## HfSeH₂ (R3m), -0.75% (0001) biaxial strain
hybrid DFT (HSE06) results
calculated direct gap E_g,dir: 1.291 eV
E_strain: 1.283 meV/atom
mean in-plane stress σ_∥ (positive = tensile): -2.335 GPa

## S (P3221)
RS-DDH results
calculated direct gap E_g,dir: 4.029 eV

## cristobalite-like GeSe₂ (I4̄2d)
r²SCAN0 results
calculated direct gap E_g,dir: 3.498 eV
experiment: GeSe2 (P21/c): band gap = 2.5 eV (crystalline)

## Cd₄SSe₂Te (R3m), +1% (101̄0) biaxial strain
hybrid DFT (HSE06) results
calculated direct gap E_g,dir: 0.716 eV
E_strain: 1.341 meV/atom
mean in-plane stress σ_∥ (positive = tensile): 0.726 GPa

## CaInSiH (P3m1)
HISS results
calculated direct gap E_g,dir: 1.933 eV
hole effective mass (harmonic mean over directions): 0.911 m_e
isotropic shear modulus μ (Hill approximation): 34.46 GPa
E_VRH: 83.75 GPa
C11: 133.2 GPa
C12: 43.87 GPa

## LuGeNO₂ (Imma)
hybrid DFT (HSE06) results
calculated direct gap E_g,dir: 2.950 eV
hole effective mass (harmonic mean over directions): 0.704 m_e

## InAlP₂ (P4̄m2)
DFT-LDA results
calculated direct gap E_g,dir: 1.311 eV
experiment: In0.5Al0.5P (zincblende random alloy, F-43m): smallest direct gap = 2.6 eV (film, low-temperature optical absorption)

## Ag₄LiI₅ (R3̄m)
hybrid DFT (HSE06) results
calculated direct gap E_g,dir: 2.351 eV

## In₃ScAl₂Sb₆ (Pmm2)
HISS results
calculated direct gap E_g,dir: 1.523 eV
hole effective mass (harmonic mean over directions): 0.265 m_e

## La₄O₄TeS (Cmmm)
DFT (r2SCAN) results
calculated direct gap E_g,dir: 2.855 eV

## HgZn₃Se₄ (P3m1)
r²SCAN+SOC results
calculated direct gap E_g,dir: 0.588 eV

## CaHOBr (P6₃mc)
DFT (r2SCAN) results
calculated direct gap E_g,dir: 5.196 eV

## InGa3P3As (R3m)
DFT-LDA results
remark: doubtful: the gap is so narrow that the bands may be crossed or inverted
calculated direct gap E_g,dir: 0.120 eV

## SiTe (Cmc2₁), -3% (010) biaxial strain
LDA (VWN) results
remark: doubtful: the gap is so narrow that the bands may be crossed or inverted
calculated direct gap E_g,dir: 0.146 eV

## SnF2 (C2/m)
GW (G₀W₀@r²SCAN) results
calculated direct gap E_g,dir: 3.850 eV

## FrK3F4 (Cmmm)
hybrid DFT (HSE06) results
calculated direct gap E_g,dir: 7.150 eV

## Zn₆S₅Te (Cm), uniaxial strain ε = +2% along [010]
DFT-LDA results
calculated direct gap E_g,dir: 0.712 eV

## Sc₂In₃AlN₆ (Cmmm)
hybrid DFT (HSE06) results
calculated direct gap E_g,dir: 2.309 eV

## MgBeGe₂As₄ (I4̄), lattice parameters set to MgBeSn₂As₄ values
DFT (r2SCAN) results
calculated direct gap E_g,dir: 0.579 eV

## SnGeO₄ (Pmmm), uniaxial strain ε = +3% along [100]
r²SCAN+rVV10 results
calculated direct gap E_g,dir: 1.365 eV

## RbMgH₂F (P4/mmm), uniaxial strain ε = +0.75% along [110]
DD-RSH-CAM results
calculated direct gap E_g,dir: 6.813 eV

## ScGaN2 (Amm2)
hybrid DFT (HSE06) results
calculated direct gap E_g,dir: 1.990 eV

## β-SrCN₂, sheared by +1.8% between the [112̄0] and [0001] axes
SCAN results
calculated direct gap E_g,dir: 4.360 eV

## Ga₄PAs₂Sb (I4̄), -3% axial strain along [110] at fixed cross-section
LC-ωPBE results
calculated direct gap E_g,dir: 5.416 eV
E_strain: 11.38 meV/atom
uniaxial stress σ (positive in tension): -5.571 GPa